Calculated properties

tetragonal InGaSe<sub>2</sub> (P4/nbm, #125) was studied in DFT-PBEsol, where its average volume per atom equals 24.5 Å3/atom.

triclinic Ga<sub>2</sub>Al<sub>4</sub>P<sub>2</sub>Sb<sub>3</sub>As (P1, #1) was studied in DFT-PBEsol (remark: doubtful), where its harmonic mean of the directional hole effective masses equals 0.185 m₀.

Within WC, Ti substituting for Hf (next to 1 C and 5 N) in Hf2ZrCN2 (I4mm) (25% Ti) is found to have a D(E) averaged from about 0.4 eV below to about 0.4 eV above E<sub>F</sub> of 0.288 states/eV per atom.

The (001) facet of rock-salt zirconium(IV) carbide (Fm-3m, #225) (14.0 Å thick) was studied in DFT-PBEsol, where its D(E) averaged from about 0.2 eV below to about 0.2 eV above E<sub>F</sub> equals 0.163 states/eV per atom.

The (11-20) facet of hexagonal HfWN<sub>2</sub> (P-6m2, #187) (8.8 Å thick) was studied in DFT-r2SCAN, where its D(E) averaged from about 0.2 eV below to about 0.2 eV above E<sub>F</sub> equals 0.460 states/eV per atom.

Experiment gives BaF2 (Fm-3m) a smallest direct gap of 11.0 eV (far-UV reflectance). Within DFT-HSE06, cubic BaF2 (Fm-3m) is found to have a calculated minimum direct band gap of 8.640 eV.

A neutral Te vacancy (next to 3 Bi and 3 Sn) in a sheet of SnBiSbTe4 (28-atom cell) was studied in DFT-PBEsol, where its calculated ε(lowest unoccupied) − ε(highest occupied) equals 0.175 eV.

Within PET-MAD-S 1.6+D3(BJ) (machine-learned potential), the (100) facet of monoclinic Mg<sub>2</sub>CdO<sub>3</sub> (C2/m, #12) (19.8 Å thick) is found to have a surface energy γ of 0.95 J/m^2.

Within SCAN, C substituting for N (site 3 of 5) in Sc3InN4 (Pmmm) (1 in 16) (remark: doubtful: it includes the strain energy of another functional's geometry) is found to have a substitutional energy of 3.68 eV.

Experimentally, bulk SiO2 (P42/mnm) has an optical gap of 8.75 eV (single crystal, 290 K, optical absorption threshold). Within HSE06@PBE, the (0001) facet of α-quartz silicon(IV) oxide (9.1 Å thick) is found to have a calculated minimum direct band gap of 5.791 eV.

Within PBE+D3(BJ), the neutral Se<sub>Pt</sub> defect in trigonal SnPtS<sub>2</sub>Se<sub>2</sub> (P3m1, #156) (periodic cell with 24 atoms) is found to have a mean outward NN displacement Δr around the defect of 0.138 Å and a greatest distance moved by any host atom of 0.167 Å.

In the lab, Zr3Sn (Pm-3n) shows a = 5.63 Å (diffraction). Within DFT-PBEsol, A15 Zr3Sn (Pm-3n) is found to have a lattice parameter a of 5.567 Å.

Within rVV10, a sheet of Ge2SSe (P21/m) (4 layers) is found to have an electron affinity χ of 3.75 eV.

Within DFT-r2SCAN, Cs3RbGa4S8 (C2) is found to have an average volume per atom of 30.9 Å3/atom.

Within AM05, the Ti<sub>Nb</sub> defect in AlB2-type niobium diboride (P6/mmm, #191) (site fraction 1/8) is found to have a substitutional energy of -1.07 eV.

Within DFT-PBEsol, CsTaTe3 (P63/mmc, hexagonal) is found to have a lattice parameter a of 7.944 Å, a c-axis lattice parameter of 6.251 Å, a density ρ of 6.772 g/cc, an avg. NN distance r<sub>NN</sub> of 2.997 Å and a shortest interatomic contact of 2.777 Å.